Sr3CaBr8 (I4/mmm), -1.5% uniaxial strain along [001] / GGA-PBEsol / volume per atom 31.3 Å^3/atom
As₂BaNa₄ (#166) / AM05 / volume per atom 27.0 Å^3/atom
c-BP, -2.4% uniaxial strain along [001] / SCAN0 / volume per atom 11.3 Å^3/atom [experiment: unstrained BP (F-43m): volume = 11.77 Å³/atom (diffraction)]
Rh₂Zr (#194) / r²SCAN / volume per atom 16.0 Å^3/atom
HgSc₈ZnZr₂ (#139) / PET-OMAD-S (machine-learned potential) / volume per atom 22.1 Å^3/atom
AgBaCuS₄V (#5) / GGA-PBEsol / volume per atom 21.4 Å^3/atom
CdMgO₂ (#160) / PET-MAD-S 1.6 (machine-learned potential) / volume per atom 13.9 Å^3/atom
C₃GeSi₄ (#215), -0.8% biaxial strain in the (001) plane / PET-MAD-S 1.6 (machine-learned potential) / volume per atom 12.4 Å^3/atom
Al2Ni3As (R-3m) / MACE-MPA-0 (machine-learned potential) / volume per atom 13.1 Å^3/atom
S₅SeSn₆ (#164) / r²SCAN / volume per atom 24.9 Å^3/atom
F₆In₂Th (#189) / SevenNet-l3i5 (machine-learned potential) / volume per atom 18.1 Å^3/atom
Te (R-3), at 1 GPa / r²SCAN / volume per atom 34.6 Å^3/atom [experiment: Te (P3121) at ambient pressure: volume = 34.00 Å³/atom (diffraction)]
Tl2Ga2AlSb5 (R3m) / PET-OMAD-S (machine-learned potential) / volume per atom 31.8 Å^3/atom
MgSTe₃Zn₃ (#25) / GGA-PBEsol / volume per atom 26.6 Å^3/atom
AgGaPd₂ (#139) / PET-OMat-S (machine-learned potential) / volume per atom 15.6 Å^3/atom
LaYC4 (Cmmm) / WC / volume per atom 15.1 Å^3/atom
HfP₂Pd₂ (#164) / LAK / volume per atom 17.0 Å^3/atom
BCo₃Sc (#221) / r²SCAN / volume per atom 11.2 Å^3/atom
MoN₄RuTi₂ (#187) / r²SCAN / volume per atom 9.9 Å^3/atom
BrCl₅CsGaGe (#1) / GGA-PBEsol / volume per atom 32.3 Å^3/atom
N₆TaW₅ (#156) / PET-OMat-S (machine-learned potential) / volume per atom 12.1 Å^3/atom
AgPdSn₂ (#123) / HSE / volume per atom 20.4 Å^3/atom
CdNa₂Pb (#216) / LDA / volume per atom 23.2 Å^3/atom [experiment: volume = 25.22 Å³/atom (diffraction)]
AlCuS₂ (#115), at 6 GPa / AM05 / volume per atom 17.3 Å^3/atom [experiment: AlCuS2 (I-42d) at ambient pressure: volume = 18.38 Å³/atom (diffraction)]
Bi₂CdN₈P₂Zn₃ (#1) / r²SCAN / volume per atom 12.8 Å^3/atom
C₂MoSi (#186) / BEEF-vdW / volume per atom 11.7 Å^3/atom
GeSi₇ (#25) / r²SCAN / volume per atom 20.4 Å^3/atom
GdHO (#129) / HSE / volume per atom 11.3 Å^3/atom
Mn₂Sb (#129) / r²SCAN (remark: not the ground state; doubtful) / volume per atom 18.4 Å^3/atom [experiment: volume = 18.17 Å³/atom (diffraction)]
Ca₃OZn (#221) / AM05 / volume per atom 22.0 Å^3/atom
InIrRhTi (#119) / GGA-PBEsol / volume per atom 15.3 Å^3/atom
Hf2TiSe3S3 (P1) / HSE06+D3(BJ) / volume per atom 21.5 Å^3/atom